Crystal & Space group & System & Theory & Remark & Result & measured \\
\hline
Cu1 In1 O1 & #67 & at 15 gigapascals & DFT-PBEsol & - & cell length a 5.929 Å; lattice parameter b 8.822 Å; unit cell dimension c 3.042 Å; density 8.113 g cm⁻³; avg. NN distance r$_{NN}$ 1.977 Å; shortest In–neighbor distance in the first coordination shell 2.247 Å & - \\
Mo$_{2}$GaC MAX phase & - & under biaxial strain of +0.75% in the (0001) plane & DFT-PBEsol & - & cell length a 3.058 Å; unit cell dimension c 12.96 Å; density 8.660 g cm⁻³; avg. NN distance r$_{NN}$ 2.263 Å; shortest Mo–neighbor distance in the first coordination shell 2.105 Å; maximum distance from Mo to its first-shell neighbors 2.105 Å & unstrained Mo2GaC (P63/mmc): a = 3.01, c = 13.18 Å (powder), density 8.79 g/cm³ (theoretical density from lattice parameters) \\
Ca1 O6 Ru2 Sr1 & #44 & [100] axis strained uniaxially by +1.5% & DFT (r2SCAN) & - & cell length a 5.579 Å; lattice parameter b 7.727 Å; unit cell dimension c 5.536 Å; density 5.925 g cm⁻³; avg. NN distance r$_{NN}$ 2.065 Å; shortest Ru–neighbor distance in the first coordination shell 1.971 Å & - \\
Fe5 Ni1 O8 & #166 & - & DFT-PBE & not the ground state; doubtful & cell length a 5.758 Å; unit cell dimension c 14.41 Å; density 5.609 g cm⁻³; avg. NN distance r$_{NN}$ 1.929 Å; shortest Fe–neighbor distance in the first coordination shell 1.904 Å; maximum distance from Fe to its first-shell neighbors 1.997 Å & - \\
In1 N6 Sc5 & #10 & - & DFT-PBEsol & - & cell length a 5.508 Å; lattice parameter b 3.186 Å; unit cell dimension c 7.778 Å; density 5.154 g cm⁻³; avg. NN distance r$_{NN}$ 2.223 Å; cell angle beta (conventional cell) 90.31 ° & - \\
FeB-type MnB & #62 & [100] axis strained uniaxially by -1% & DFT-PBE & - & cell length a 5.387 Å; lattice parameter b 2.989 Å; unit cell dimension c 4.122 Å; density 6.581 g cm⁻³; avg. NN distance r$_{NN}$ 1.982 Å; shortest Mn–neighbor distance in the first coordination shell 2.158 Å & MnB (Pnma): a = 5.563, b = 2.977, c = 4.147 Å (300 K, diffraction, on the paper's own axes); unstrained MnB (orthorhombic, Pnma): density 6.45 g/cm³ (298 K) \\
SrAu5 & P6/mmm & -0.75% uniaxial strain along [0001] & DFT-PBE & - & cell length a 5.709 Å; unit cell dimension c 4.646 Å; density 13.58 g cm⁻³; avg. NN distance r$_{NN}$ 2.923 Å; shortest Sr–neighbor distance in the first coordination shell 3.296 Å; maximum distance from Sr to its first-shell neighbors 3.680 Å & unstrained SrAu5 (P6/mmm): a = 5.627, c = 4.616 Å (diffraction) \\
KNiVO4 & R-3 & - & PBE+U & - & cell length a 5.102 Å; unit cell dimension c 28.92 Å & - \\
Cd4 Eu1 Ni4 & #194 & - & PBE+U & - & cell length a 4.403 Å; unit cell dimension c 20.43 Å & - \\
Li1 O4 P1 V1 & #63 & - & PBE+U & - & cell length a 5.606 Å; lattice parameter b 8.497 Å; unit cell dimension c 6.188 Å & - \\
Cr2 F5 & #15 & nonmagnetic calculation & DFT-PBE & - & cell length a 7.290 Å; lattice parameter b 7.448 Å; unit cell dimension c 7.320 Å; density 3.901 g cm⁻³; avg. NN distance r$_{NN}$ 1.896 Å & Cr2 F5 (C2/c): a = 7.753, b = 7.523, c = 7.448 Å (2 K, neutron powder diffraction, on the paper's own axes) \\
CdCl2-type NiCl2 & R-3m & +1% biaxial strain in the (0001) plane & rev-vdW-DF2 & - & cell length a 3.483 Å; unit cell dimension c 16.85 Å; density 3.647 g cm⁻³; avg. NN distance r$_{NN}$ 2.393 Å; shortest Ni–neighbor distance in the first coordination shell 2.393 Å; maximum distance from Ni to its first-shell neighbors 2.393 Å & unstrained NiCl2 (R-3m): a = 3.48 Å; unstrained NiCl2 (hexagonal, R-3m): density 3.55 g/cm³ (298 K) \\